Task: estimate the r2SCAN result for CrCu13Ge3S16 colusite.
Answer: mean atomic volume 17.6 A^3/atom
In the lab, CrCu13Ge3S16 (P-43n) shows a volume of 17.80 Å³/atom (293 K, diffraction).

Q: What does r2SCAN+rVV10 give for Ba6P3S [P21/c]?
A: The mean atomic volume is 37.5 A^3/atom.

Q: What does r2SCAN+U+rVV10 give for FePbRbBr5 [C2/c]?
A: The mean atomic volume is 36.1 A^3/atom.

Q: What does r2SCAN+rVV10 give for C9H18O5 [P21]?
A: The mean atomic volume is 7.2 A^3/atom.

Q: What does r2SCAN give for RuNbTa [P3m1]?
A: The mean atomic volume is 16.3 A^3/atom.

Task: estimate the r2SCAN+rVV10 result for InAcSe3 [C2/m].
Answer: mean atomic volume 29.8 A^3/atom

Q: What does r2SCAN+U give for WLiP2O7 [P21]?
A: The mean atomic volume is 12.7 A^3/atom.

Q: What does r2SCAN give for Y8C5 [C2/m]?
A: The mean atomic volume is 20.9 A^3/atom.

Task: estimate the r2SCAN result for AlCo3La3 [Cmcm].
Answer: mean atomic volume 22.1 A^3/atom

Task: estimate the r2SCAN result for Al3Ca2Ge [Pmm2].
Answer: mean atomic volume 24.1 A^3/atom

Task: estimate the r2SCAN+rVV10 result for ordered Ba0.75Sr0.25I2 [I4/mmm].
Answer: mean atomic volume 45.6 A^3/atom

Task: estimate the r2SCAN result for ZnHf [Cmcm].
Answer: mean atomic volume 18.1 A^3/atom

Q: What does r2SCAN give for Y5ScAg4 [P4/mmm]?
A: The mean atomic volume is 25.1 A^3/atom.

Q: What does r2SCAN give for Sn3GaRh4La2 [P-4m2]?
A: The mean atomic volume is 21.2 A^3/atom.

Task: estimate the r2SCAN+U+rVV10 result for CoPbRbCl5 [C2/c].
Answer: mean atomic volume 31.1 A^3/atom

Q: What does r2SCAN give for Al4Zn3Ba2Ge [P-4m2]?
A: The mean atomic volume is 22.4 A^3/atom.

Task: estimate the r2SCAN+rVV10 result for BiPtLa3 [Cmcm].
Answer: mean atomic volume 31.5 A^3/atom

Task: estimate the r2SCAN+rVV10 result for PdHgNa2Cl6 [P1].
Answer: mean atomic volume 24.7 A^3/atom

Q: What does r2SCAN give for YSbO4 [C2/c]?
A: The mean atomic volume is 12.4 A^3/atom.

Q: What does r2SCAN give for Zn4AgRh3 [P4/mmm]?
A: The mean atomic volume is 13.8 A^3/atom.

Q: What does r2SCAN+U give for Rb2Cu3CrF12 [C2/m]?
A: The mean atomic volume is 15.2 A^3/atom.

Q: What does r2SCAN give for Zr3Zn2O [P4132]?
A: The mean atomic volume is 16.2 A^3/atom.

Task: estimate the r2SCAN+U result for W2SrO6 [C2/m].
Answer: mean atomic volume 14.4 A^3/atom

Task: estimate the r2SCAN result for IrTi6Te2 [P-62m].
Answer: mean atomic volume 17.9 A^3/atom

Q: What does r2SCAN give for Sc5Cu2Bi [I4/mcm]?
A: The mean atomic volume is 21.0 A^3/atom.

Task: estimate the r2SCAN result for Ti6AlGe3 [Cmcm].
Answer: mean atomic volume 16.2 A^3/atom

Task: estimate the r2SCAN+rVV10 result for PbNa3Cs3Br8 [R-3m].
Answer: mean atomic volume 36.5 A^3/atom

Task: estimate the r2SCAN result for Mg2K2RbF7 [I4/mmm].
Answer: mean atomic volume 14.2 A^3/atom

Task: estimate the r2SCAN+U+rVV10 result for Co4CsCl8 [P3].
Answer: mean atomic volume 25.1 A^3/atom

Task: estimate the r2SCAN result for Mn4Ta3Ti [P4/mmm].
Answer: mean atomic volume 13.9 A^3/atom

Task: estimate the r2SCAN result for Ni4Ca7Ge13 [P4/m].
Answer: mean atomic volume 19.1 A^3/atom

Task: estimate the r2SCAN result for Co7Cr [Fm-3m].
Answer: mean atomic volume 11.1 A^3/atom